1. zinc blende InN: LDA V/N 15.3 Å3/atom; vs measured: InN (P63mc): volume 15.39 Å³/atom (diffraction)
2. SnSi2C (R3m): HSE03 V/N 17.9 Å3/atom
3. Al3PAs2 (I-4m2), +2% biaxial strain in the (001) plane: r²SCAN V/N 22.5 Å3/atom
4. Ti4RuPtSi4 (C2/m): PET-MAD-S 1.6 (machine-learned potential) V/N 14.8 Å3/atom